Calculated properties

* disodium hydrogen phosphate in #4, under uniaxial strain of -0.5% in the [010] direction: HSE06@PBE calculated VBM–CBM gap 6.84 eV
* fcc iron in #225: PET-OMat-S (machine-learned potential) (remark: not the ground state) compression modulus 106 GPa [experimental value: bulk modulus = 127 GPa (fcc, zero-pressure term of linear pressure fit, synchrotron X-ray diffraction)]
* SnGaMn<sub>6</sub> in #187, under uniaxial strain of -1.6% in the [0001] direction: GGA-PBEsol a-axis lattice constant 5.252 Å, c-axis length 4.101 Å, density ρ 8.782 g/cm^3, ⟨d<sub>NN</sub>⟩ 2.459 Å, shortest Ga nearest-neighbour distance 2.580 Å, first-shell Ga bond distance (max.) 2.631 Å
* Ti<sub>4</sub>ZrN<sub>5</sub> in #166, -0.8% equibiaxial strain in (10-10): GGA-PBE a-axis lattice constant 3.063 Å, c-axis length 37.15 Å, density ρ 5.860 g/cm^3, ⟨d<sub>NN</sub>⟩ 2.137 Å, shortest Zr nearest-neighbour distance 2.245 Å, first-shell Zr bond distance (max.) 2.252 Å
* MgZn4Te5 in R3m: HSE06 hybrid DFT calculated VBM–CBM gap 2.40 eV
* cristobalite-type boron phosphate: r2SCAN meta-GGA electron band mass 0.56 m₀
* Li2Be2CTe in P4mm: r²SCAN+D4 calculated VBM–CBM gap 0.00 eV
* barium diselenide in #139: MACE-MPA-0+D3(BJ) (machine-learned potential) (remark: without LO-TO splitting) top zone-centre optical mode 293 cm^-1
* δ-niobium nitride: WC density of electronic states g(E) within roughly 0.2 eV on either side of the Fermi level 0.475 states/eV per atom
* CoMnS in #216: GGA-PBEsol density of electronic states g(E) within roughly 0.4 eV on either side of the Fermi level 0.643 states/eV per atom, spin polarisation of the electronic states near the Fermi level 93.38 %, highest spin magnetic moment among all atomic sites 3.297 μ_B
* In2GaP2Sb in P3m1, +1.5% shear strain between [0001] and [11-20]: GGA-PBEsol ⟨d<sub>NN</sub>⟩ 2.497 Å, shortest P nearest-neighbour distance 2.356 Å, first-shell P bond distance (max.) 2.570 Å
* TiNb2CN2 in Imm2, +2.25% uniaxial strain along [001]: GGA-PBEsol volume 10.4 Å³ per atom
* MgLu2S4 in Fd-3m: GGA-PBEsol a-axis lattice constant 10.86 Å, density ρ 5.212 g/cm^3, ⟨d<sub>NN</sub>⟩ 2.518 Å, shortest Mg nearest-neighbour distance 2.465 Å, first-shell Mg bond distance (max.) 2.465 Å [experimental value: a = 10.949 Å (diffraction)]
* Al<sub>2</sub>GaAs<sub>2</sub>Sb in #8: WC calculated direct band gap 0.615 eV
* PtHfS<sub>2</sub>Se<sub>2</sub> in #10: PBE+D3(BJ) lowest zone-centre optic mode frequency (negative when imaginary) -89.63 cm^-1
* AlGa<sub>2</sub>Y<sub>2</sub>N<sub>5</sub> in #166: MACE-MPA-0 (machine-learned potential) compression modulus 175 GPa
* SnSi<sub>7</sub>C<sub>8</sub> in #6, strained +4.5% in shear between [010] and [001]: HSE06@PBE calculated VBM–CBM gap 2.34 eV
* PtHf<sub>3</sub>S<sub>8</sub> in #166: PET-MAD-S 1.6 (machine-learned potential) (remark: without LO-TO splitting) top zone-centre optical mode 342 cm^-1
* Pb<sub>2</sub>RbKO<sub>3</sub> in #166: MACE-MPA-0 (machine-learned potential) lowest zone-centre optic mode frequency (negative when imaginary) -121.8 cm^-1
* MoTiSe<sub>4</sub> in #164: optB88-vdW volume 22.2 Å³ per atom
* GaNi<sub>2</sub>Ho<sub>6</sub> in #71: GGA-PBE volume 24.1 Å³ per atom
* SnSSe, sheet, +1.5% biaxial strain in its plane: PBE+D3 calculated direct band gap 1.387 eV
* TaNb2Mn3Co6 in P63mc: GGA-PBE highest spin magnetic moment among all atomic sites 1.410 μ_B
* TiMo<sub>2</sub>HfO<sub>8</sub> in #10, under uniaxial strain of +0.5% in the [001] direction: r2SCAN meta-GGA first-shell O bond distance (max.) 2.096 Å, average lateral strain -0.191 %
* γ-Si3N4 in Fd-3m: PBE0@PBE calculated direct band gap 5.456 eV [experimental value: band gap = 4.8 eV (c (cubic))]
* In<sub>3</sub>AlP<sub>2</sub>Bi<sub>2</sub> in #160: SevenNet-l3i5 (machine-learned potential) formation enthalpy -0.03 eV/atom
* bcc tin: r²SCAN+D3(BJ) density of electronic states g(E) within roughly 0.4 eV on either side of the Fermi level 0.556 states/eV per atom
* Al<sub>4</sub>Ga<sub>3</sub>InN<sub>8</sub> in #8, +1.5% uniaxial deformation along [001], cell otherwise fixed: GGA-PBEsol calculated VBM–CBM gap 1.96 eV
* ZnCdSeTe in #160: PET-OMat-S (machine-learned potential) volume 24.0 Å³ per atom
* PZT 50/50 in #160: HSE06 hybrid DFT (remark: doubtful: the step to a band edge, which was taken from another method's bands, may not hold here) calculated VBM–CBM gap 4.07 eV
* Zr2Se3S3, sheet, -1% biaxial strain in its plane: GGA-PBE calculated VBM–CBM gap 0.20 eV
* MnWB<sub>8</sub> in #10: GGA-PBEsol density of electronic states g(E) within roughly 0.2 eV on either side of the Fermi level 0.159 states/eV per atom, spin polarisation of the electronic states near the Fermi level 19.40 %, highest spin magnetic moment among all atomic sites 0.603 μ_B